Calculated properties

γ-InSe [R3m], sheet, 1 layer | PBE+D3(BJ) | EA 4.36 eV [experimental value: InSe (layered, R3m): electron affinity = 4.45 eV (few layers)]
BaSrZrTiO<sub>6</sub> [F-43m] | MACE-MPA-0 (machine-learned potential) | B<sub>0</sub> 158 GPa
Sn3GeS4Se4 [P3m1] | PET-OMat-S+D3(BJ) (machine-learned potential) | min. optical phonon freq. at Γ (imag. as negative) 65.00 1/cm
LiTiO<sub>2</sub> (001) surface [I4<sub>1</sub>/amd], 4.2 Å thick | GGA-PBEsol | surface energy σ 0.94 J m-2
TiNbGa<sub>2</sub> (110) surface [Pmmm], 11.4 Å thick | r²SCAN (remark: doubtful: it includes the strain energy of another functional's geometry) | surface energy σ 1.67 J m-2
CoNi<sub>3</sub>B<sub>2</sub> (110) surface [Fmm2], 7.2 Å thick | GGA-PBEsol | magnetization M 0.15 Bohr magnetons per atom
GaAl<sub>2</sub>Sb<sub>3</sub> [Imm2] | PET-OMAD-S (machine-learned potential) | cell volume per atom 28.9 Å3/atom
GaVC₂ (gallium vanadium carbide) [P3m1] | PET-OMAD-S (machine-learned potential) | G<sub>VRH</sub> 45.69 GPa | modulus of elasticity (Hill average) 123.9 GPa | elastic tensor component C<sub>11</sub> 284.8 GPa | elastic tensor component C<sub>12</sub> 190.2 GPa | elastic tensor component C<sub>13</sub> 73.83 GPa | elastic tensor component C<sub>33</sub> 161.4 GPa
CoNi<sub>2</sub>Si<sub>6</sub> (100) surface [I4/mmm], 7.6 Å thick | GGA-PBE | surface energy σ 1.36 J m-2
gallium monophosphide | PET-MAD-S 1.6+D3(BJ) (machine-learned potential) | B<sub>0</sub> 81 GPa [experimental value: bulk modulus = 89 GPa (cubic)]
cuprite (red copper oxide) | PBE0 | calculated largest spacing between adjacent energy levels near the Fermi level 2.685 eV | calculated energy of the lowest unoccupied state relative to the highest occupied state 2.685 eV [experimental value: band gap = 2.17 eV (cubic, 298 K)]
Ca<sub>2</sub>Sb (100) surface [I4/mmm], 4.7 Å thick | GGA-PBEsol | EA 2.39 eV